Simulation summary

r²SCAN+rVV10 run on C8H7FO2 in P21/c finished: calculated band gap Eg = 2.68 eV
DFT-HSE06 run on trigonal Cl9 Cu2 Rb3 Sr1 in P-3m1, No. 164 finished: calculated band gap Eg = 1.39 eV
DFT-HSE06 run on monoclinic Cu1 Rh1 Se4 in P2/m, No. 10 finished: calculated band gap Eg = 0.00 eV
DFT-HSE06 run on Ba2CdO2I2 in C2/m finished: calculated band gap Eg = 4.43 eV
DFT-HSE06 run on GaAl3O6 in P-1 finished: calculated band gap Eg = 5.77 eV [lab value: GaAl3O6 (alloy, R-3c): band gap = 7.88 eV (film, XPS energy-loss onset)]
DFT-HSE06 run on monoclinic C17H16O3 in P21, No. 4 finished: calculated band gap Eg = 3.09 eV
DFT-r2SCAN run on rhombohedral Na3 O8 Rh3 Sn1 in R-3m, No. 166 finished: calculated band gap Eg = 1.64 eV
DFT-HSE06 run on Pt2CuAu in R-3m finished: calculated band gap Eg = 0.00 eV
DFT-r2SCAN run on rhombohedral Hf2 Pd1 Zn16 in R3m, No. 160 finished: calculated band gap Eg = 0.00 eV
r²SCAN+U+rVV10 run on triclinic C12H16I3KMnO15 in P1, No. 1 finished: calculated band gap Eg = 2.00 eV
DFT-HSE06 run on monoclinic Ag3 F6 Rh1 in P21/c, No. 14 finished: calculated band gap Eg = 3.02 eV
DFT-r2SCAN run on tetragonal Co1 Pd5 Se1 in P4/mmm, No. 123 finished: calculated band gap Eg = 0.00 eV
r²SCAN+U+rVV10 run on monoclinic Ag1 Cl4 Cs1 Mn1 in P21/m, No. 11 finished: calculated band gap Eg = 3.49 eV
GW (G₀W₀@HSE06) run on Y2CrVO8 in F222 finished: calculated band gap Eg = 2.62 eV
DFT-HSE06 run on trigonal Cl6 Hf1 Ti1 in P-31c, No. 163 finished: calculated band gap Eg = 2.00 eV
DFT-r2SCAN run on Ba2CuSn2F14 in C2/c finished: calculated band gap Eg = 2.13 eV